MgIn2SeSTe2 (Pc) | DFT-HSE06 | calculated energy band gap: 1.77 eV
Fe5Ga2Pb (I4/mmm) | PBEsol+DMFT | calculated energy band gap: 0.00 eV
Ag₃Pd₅ (C2/m), C2/m order with 54% unlike pairs | DFT-HSE06 | calculated energy band gap: 0.00 eV
scheelite-type barium tungsten oxide | DFT-r2SCAN | calculated energy band gap: 5.14 eV
CdB2O4 (I4/m) | LDA (VWN) | calculated energy band gap: 2.47 eV
In3GaAl4SbAs7 (Pm), +1.2% biaxial strain in the (100) plane | DFT-HSE06 | calculated energy band gap: 0.75 eV
ReWSe4 (P-3m1), at 6 GPa | rev-vdW-DF2 | calculated energy band gap: 0.00 eV
CdSe₃TeZn₃ (R3m), on the lattice of MgZn3Se3Te | DFT-r2SCAN | calculated energy band gap: 1.11 eV
lutetium triiodide (LuI₃) (P6₃/m) | v2-sregTM | calculated energy band gap: 2.49 eV; vs experiment: LuI3 (R-3): band gap = 4.2 eV
CaO₅Te₂ (C2/c) | DFT-r2SCAN | calculated energy band gap: 3.18 eV
CrHf₄N₆Nb (Amm2) | DFT-PBEsol | calculated energy band gap: 0.00 eV
Cs₃GeSb₃ (Cm), on the lattice of Cs3PbSb3 | DFT-HSE06 | calculated energy band gap: 0.20 eV
silver thioaluminate (AgAlS₂) (P4₂/m) | DFT-HSE06 | calculated energy band gap: 4.11 eV; vs experiment: AgAlS2 (chalcopyrite, I-42d): band gap = 3.13 eV
W3CrO12 (Cm), +3% biaxial strain in the (001) plane | DFT-HSE06 | calculated energy band gap: 2.64 eV
Ge3Sn8C (P3m1), +3% biaxial strain in the (0001) plane | AM05 | calculated energy band gap: 0.00 eV
tin antimonide (SnSb) (Pmna) | DFT-HSE06 | calculated energy band gap: 0.00 eV; vs experiment: SnSb (alloy, R-3m): band gap = 0 eV (metallic, no gap)